First-principles data

| compound | symmetry | case | measured | theory | remark | result |
|---|---|---|---|---|---|---|
| SrAg2Te2 | P-3m1 | - | - | r²SCAN | - | formation energy -0.87 eV per atom |
| CaZnOS | P63mc | uniaxial [11-20] strain of -1.5% | unstrained CaZnOS (P63mc): band gap 4.27 eV (powder, diffuse reflectance) | SCAN0 | - | theoretical smallest direct gap 5.028 eV |
| In3GaN4 | I-42m | - | - | PBEsol on HSE06 bands + spin-orbit coupling | - | electron mobility at 300 K (mean over directions) 3310 cm²/(V s); electron mobility at 300 K (in the basal plane) 3384 cm²/(V s); electron mobility at 300 K (in the strained plane, on average) 3384 cm²/(V s); hole mobility at 300 K (mean over directions) 62.78 cm²/(V s); hole mobility at 300 K (in the basal plane) 62.00 cm²/(V s); hole mobility at 300 K (in the strained plane, on average) 62.00 cm²/(V s) |
| TaCu5 | P-62m | - | - | EAM (force field) | - | shear modulus (Hill average) 51.01 GPa; Young's modulus (Hill average) 135.8 GPa; elastic constant C11 200.0 GPa; elastic constant C12 108.3 GPa; elastic constant C13 81.56 GPa; elastic constant C33 264.8 GPa |
| Hf2TiSe4S2 | P-1 | - | - | PET-MAD-S 1.6 (machine-learned potential) | doubtful: it includes the strain energy of another functional's geometry | energy of mixing from Hf2TiSe6 and Hf2TiS6 in the R-3 structure 2.064 meV/atom |
| CdHgZn2O4 | R3m | - | - | r²SCAN | without LO-TO splitting | highest zone-center phonon 577 cm⁻¹ |
| LaTiSi3 | P63/mmc | - | - | v2-sregTM | doubtful | density of states within about 0.2 eV of the Fermi level 0.268 states/eV per atom |
| Y2LuAlO6 | R-3 | +1% biaxial strain in the (10-10) plane | - | r²SCAN | - | energy relative to the unstrained cell 2.166 meV/atom; mean in-plane stress, positive in tension 2.833 GPa |
| Mg2In2O5 | R3m | - | - | DD-r²SCANH | - | theoretical band gap 4.10 eV |
| ZrNbO4F | P2221 | - | - | TM | doubtful | electron effective mass 1.74 electron masses |
| MgPtIn | I4mm | - | - | PBEsol | without LO-TO splitting | highest zone-center phonon 294 cm⁻¹ |
| Bi2TeSe2 | C2/m | - | Bi2TeSe2 (R-3m): formation enthalpy -128 kJ/mol | BEEF-vdW | - | formation energy -0.36 eV per atom |